DFT results

compound & symmetry & measured & theory & remark & result \\
\hline
3R delafossite YCuO2 & - & - & r2SCAN & - & bulk modulus 128 GPa; rigidity modulus 36 GPa; Young modulus 100 GPa \\
rhombohedral LaAlO3 & R-3c & - & r2SCAN & - & conduction-band density of states effective mass 1.19 m_0; effective electron mass mn* in the direction of lowest mass 0.76 m_0; electron effective mass in the heaviest direction 0.78 m_0; energy separation to the next conduction band at the CBM 0.00 eV; hole DOS mass 5.71 m_0; mh* along the lightest direction 1.63 m_0 \\
CuAuCl4 & C2/c, monoclinic & - & r2SCAN & - & effective hole mass mh* along the direction of largest mass 11.09 m_0; hole DOS mass 3.71 m_0; energy separation between the highest and second-highest valence bands at the VBM k-point 0.19 eV; minimum splitting between the top two valence bands near the VBM 0.09 eV \\
NbNiSn & P63mc, hexagonal & - & r2SCAN & - & net spin moment 0.0 Bohr magnetons per atom \\
Zn14I2O21 & P-31m & - & r2SCAN & - & ρ_calc 6.01 g/cm3; cohesive energy of the solid 3.41 eV/atom; density of states at the Fermi level 0.02 per eV per atom \\
Ca2Zn6Ge3 & P-62m, hexagonal & - & r2SCAN & - & calculated band gap Eg 0.0 eV \\
AgSCN & P63mc & AgSCN (C2/c): highest zone-centre phonon = 2150 cm⁻¹ (powder, Raman) & r2SCAN & without LO-TO splitting & highest optical phonon frequency at Γ 2218 cm⁻¹ \\
CaIn2S4 & P-3m1 & - & LDA & - & formation energy -1.0 eV/atom \\
LaAuOTe & P4/nmm & - & r2SCAN & - & formation energy -2.0 eV/atom \\
Ti3Ag3O & P4/mmm, tetragonal & - & phonons alone in PBEsol, at 300 K & - & electronic mean free path ℓ at room temperature 15.1 nm \\
AcAu2In & Fm-3m & - & r2SCAN & - & ρ_calc 12.13 g/cm3; energy above the convex hull of competing phases 87 meV atom⁻¹; cohesive energy of the solid 3.90 eV/atom; density of states at the Fermi level 0.51 per eV per atom \\
CaY3ScSi3 & P-31m, trigonal & - & r2SCAN & - & formation energy -0.7 eV/atom \\
Ca3Cd(TeO3)4 & P-1 & - & r2SCAN & - & average volume per atom 15 Å³/atom \\
NaIn2AlF6 & Fm-3m, cubic & - & HSE06 & - & net spin moment 0.0 Bohr magnetons per atom \\
NaNbO3 & R3c & - & DD-r2SCANH with spin-orbit coupling & - & Eg^dir − Eg (DD-r2SCANH) 0.00 eV \\
LiW3O9 & P4/mmm & - & r2SCAN, from the Fermi surface & - & directionally averaged Drude plasma energy 3.83 eV \\
Y3Rh7Si2 & R-3m & - & r2SCAN+rVV10, from the Fermi surface & - & directionally averaged Drude plasma energy 2.56 eV \\
RePt6Cu2 & P-3m1, trigonal & - & r2SCAN+rVV10 & - & photon-energy span of the hyperbolic band 0.00 eV; chroma 2; L* 86; a* 1; colour coordinate b* 2; lowest principal plasma energy 3.67 eV \\
TlIn3I3Br & Pm, monoclinic & - & r2SCAN+rVV10 & - & electron effective mass m* 0.26 m_0 \\
Lu2S & P-3m1, trigonal & - & PBEsol & - & net spin moment 0.0 Bohr magnetons per atom \\
HfTiBr4 & Pmmn & - & r2SCAN+D4 & - & ρ_calc 6.31 g/cm3; energy above the convex hull of competing phases 75 meV atom⁻¹ \\
KCuTe & P63/mmc, hexagonal & - & r2SCAN & - & formation energy -0.7 eV/atom \\
NaBaH3 & R-3c, rhombohedral & - & r2SCAN & - & ε∞ 3.89; minimum optical phonon frequency at q = 0 28 cm⁻¹; frequency of the highest optical mode at the Γ point (LO–TO splitting included) 1148 cm⁻¹; average frequency ω_avg of the polar lattice vibrations 187 cm⁻¹ \\
RaSeO4 & I41/a, tetragonal & - & PBEsol & - & average volume per atom 17 Å³/atom \\